DFT results

Crystal, Space group, System, expt., Theory, Remark, Result
ordered Ba0.75Sr0.25Mg2, No. 156, "calcium at the barium position (next to 3 Ba, 12 Mg and 1 Sr), 1-in-9 replacement", -, r²SCAN+SOC, -, density of states within about 0.4 eV of the Fermi energy 0.736 states/eV per atom
CoFeNi2, No. 6, -, -, EAM (force field), doubtful: it relaxed to a cell whose proportions differ from the given one's by over 8%, average volume per atom 11.1 A^3/atom
Ba3SrPt3, R-3, "(11-20) surface, 9.3 Å film", -, r²SCAN+SOC, -, surface formation energy 0.57 J m-2
Fe5PdPt4(110) surface, No. 10, 4.6 Å thin film, -, HSE12s, -, computed band gap Eg 0.00 eV
As2AuLaZn, No. 156, "indium at the zinc position, 1-in-9 replacement", -, hybrid DFT (HSE06), -, substitution energy E_sub 0.87 eV
Ge2Ti3, No. 127, -, -, MACE-MPA-0 (machine-learned potential), -, formation energy -0.65 eV atom⁻¹
CoFe4Pt3, No. 12, "silver at the platinum position (next to 4 Co and 8 Fe), 1-in-12 replacement", -, r²SCAN+rVV10, "doubtful: the cells may differ in a second way, such as a distortion that only some of them made, so their differences needn't come from the stated change", substitution energy E_sub 1.41 eV
ordered Ga0.5Al0.5Sb(110) surface, No. 29, 10.6 Å thin film, -, TPSS, -, valence band maximum below the vacuum level 4.36 eV
As3B7P2Sb2, No. 160, "nitrogen at the phosphorus position (site 1 of 2), 1-in-6 replacement", -, optB86b-vdW, -, computed ε(lowest unoccupied) − ε(highest occupied) 0.190 eV
orthorhombic NiSi, No. 62, -, formation enthalpy = -86.3 kJ/mol, hybrid DFT (HSE06), doubtful: it includes the strain energy of another functional's geometry, formation energy -0.53 eV atom⁻¹
As3Ga6PSb2, No. 21, -, -, hybrid DFT (HSE06), -, computed widest gap in the density of states around EF 0.982 eV; computed ε(lowest unoccupied) − ε(highest occupied) 0.982 eV
RhPCl2, -, "Si substituting for P in a sheet, 1 in 9", -, MACE-MPA-0+D3(BJ) (machine-learned potential), -, substitution energy E_sub -0.09 eV
HgSSe2Zn2, No. 119, "neutral sulfur interstitial, vs. pure elements, 30 atoms/cell", -, hybrid DFT (HSE06), doubtful: it includes the strain energy of another functional's geometry, formation enthalpy 1.42 eV
Si4TaW, No. 12, "antimony at the silicon position (next to 5 Si, 4 Ta and 1 W), 1-in-24 replacement", -, PET-OMAD-S (machine-learned potential), -, substitution energy E_sub 1.78 eV
Ni3Ti-type Pt3Ti, -, "lutetium at the titanium position (site 2 of 2), 1-in-8 replacement", -, DFT (r2SCAN), -, lattice parameter along the a axis 5.577 Å; cell parameter along the c axis 9.066 Å; ⟨d⟩ from the doped site to its 12 NNs 2.826 Å; per-atom volume change ΔV/V0 1.257 %
KO6RuTe(11-20) surface, No. 149, 7.8 Å thin film, -, hybrid DFT (HSE06), not the ground state, computed band gap Eg 1.38 eV
ordered Hg0.6Zn0.4Te(100) surface, No. 44, 8.9 Å thin film, -, r²SCAN+D4, -, valence band maximum below the vacuum level 5.24 eV
Y8Si5As, I-4, "neutral Si vacancy (site 2 of 2), 28-atom cell", -, DFT (PBEsol), -, density of states within about 0.4 eV of the Fermi energy 0.719 states/eV per atom
SbAsP6, R3, -, -, DFT (PBEsol), doubtful, static dielectric constant κ 31.2
Sc5RhGa4, P4/mmm, -, -, DFT (r2SCAN), doubtful, density of states within about 0.2 eV of the Fermi energy 0.414 states/eV per atom
ScNiGa2, Cmcm, "(010) surface, 9.5 Å film", -, hybrid DFT (HSE06), doubtful: it includes the strain energy of another functional's geometry, surface formation energy 1.49 J m-2
SrIrIn2Ga2, Pmma, "(001) surface, 14.5 Å film", -, DFT (PBEsol), -, computed band gap Eg 0.00 eV
MoReS4, No. 12, -, -, GAM, doubtful: it includes the strain energy of another functional's geometry, formation energy -0.26 eV atom⁻¹
D0a Cu3Ti(100) surface, -, 6.4 Å thin film, -, DFT (r2SCAN), -, surface formation energy 1.96 J m-2
Cs3GaF6, R-3, "(11-20) surface, 10.1 Å film", -, HISS+SOC, "doubtful: the cells may differ in a second way, such as a distortion that only some of them made, so their differences needn't come from the stated change", computed band gap Eg 8.08 eV
MgZr3, P4/mmm, "Hf substituting for Zr (next to 12 Zr), 1 in 27", -, DFT (r2SCAN), -, substitution energy E_sub -0.07 eV
ordered In0.5Ga0.5As(100) surface, No. 115, 6.2 Å thin film, "In0.5Ga0.5As (alloy, F-43m): band gap = 0.72 eV (polycrystal, 300 K, direct, n = 5e16 to 2.5e18 cm-3, photoconductivity)", hybrid DFT (HSE06), -, computed band gap Eg 0.79 eV
Li3O4Os, No. 12, -, -, DFT (r2SCAN), not the ground state, density of states within about 0.2 eV of the Fermi energy 0.251 states/eV per atom; near-EF spin polarization 69.51 %; largest single-site spin moment (m_max) 1.222 μ_B
B3Ca4LiN6, No. 229, "neutral vacant boron site, vs. pure elements, 28 atoms/cell", -, WC, doubtful: it includes the strain energy of another functional's geometry, formation enthalpy 4.50 eV
ordered In0.5Ga0.5P, No. 1, "ruthenium at the gallium position (site 1 of 2), 1-in-8 replacement", -, DFT (PBEsol), -, substitution energy E_sub 1.68 eV
Hf3S8Sn, No. 10, "sheet, thickness of 2 layers", -, DFT (LDA), -, harmonic average of the effective mass of holes over crystal directions 0.314 mₑ
CoSiY(100) surface, No. 129, 3.9 Å thin film, -, DFT (r2SCAN), -, WF 3.33 eV